ScReOs intermetallic (space group Cmcm, #63)
functional: r2SCAN
formation energy: -0.43 eV atom⁻¹

calcium gold fluoride CaAu2F12 (space group P-4m2, #115)
functional: r²SCAN+rVV10
cell volume per atom: 15.6 Å3/atom
expt.: volume 14.15 Å³/atom (diffraction)

Rb2GaTiCl6 (space group C2/m)
functional: r²SCAN+U
mass per unit volume: 2.57 g/cm³
E_hull (compound itself excluded from the hull): 77 meV atom⁻¹

LaIrAl4Si2 (space group P4/mmm)
functional: r2SCAN
magnetic moment per atom: 0.00 μB/atom

Ba2OTe2 (space group Immm)
functional: PBE
calculated VBM–CBM gap: 0.00 eV

hexagonal NiS
functional: r2SCAN
largest site-resolved magnetic moment: 1.21 Bohr magnetons
magnetic polarization J: 0.00 T
energy of the lowest non-ferromagnetic order relative to the ferromagnetic state: -271 meV per magnetic atom
expt.: ordered moment 1.7 μB (nickel arsenide structure, for Ni, low-temperature antiferromagnetic phase)

calcium titanium nitride Ca4TiN4 (space group P-1, #2)
functional: PBE
mass per unit volume: 3.06 g/cm³
E_hull (compound itself excluded from the hull): -50 meV atom⁻¹
E_coh: 4.93 eV atom⁻¹

α-NaSbS2
functional: rev-vdW-DF2
formation energy: -0.74 eV atom⁻¹

potassium silver oxide KAgO (space group P6_3/mmc, #194)
functional: r2SCAN
cell volume per atom: 18.6 Å3/atom
expt.: KAgO (I-4m2): volume 22.20 Å³/atom (diffraction)

lithium chromium oxide LiCr3O8 (space group Pnnm, #58)
functional: r²SCAN+U
magnetic moment per atom: 0.00 μB/atom

BaCu2Sn2 intermetallic (space group C2/m, #12), compare: mixture
functional: PBE against the same mixture
PBE decomposition energy E_d (compound minus competing-phase mixture): 5 meV atom⁻¹

AlZr2N MAX phase
functional: r2SCAN
magnetic moment per atom: 0.00 μB/atom

cobalt iron oxide Co3FeO6 (space group R3, #146)
functional: PBE
mass per unit volume: 6.27 g/cm³
E_hull (compound itself excluded from the hull): 26 meV atom⁻¹
E_coh: 4.95 eV atom⁻¹

Y4Co4Ga intermetallic (space group C2/m, #12)
functional: r2SCAN
formation energy: -0.22 eV atom⁻¹

Y(OH)3·H2O (space group Pc)
functional: r²SCAN+rVV10
formation energy: -1.79 eV atom⁻¹

TaV4C4 (space group I4/m)
functional: the learned potential PET-OMATPES, at its own relaxed structure and not DFT's
MLIP-relaxed volume: 10.36 Å3/atom
MLIP formation energy (MLIP-relaxed structures): -0.576 eV atom⁻¹
MLIP energy above competing phases (MLIP-relaxed structures): 65 meV atom⁻¹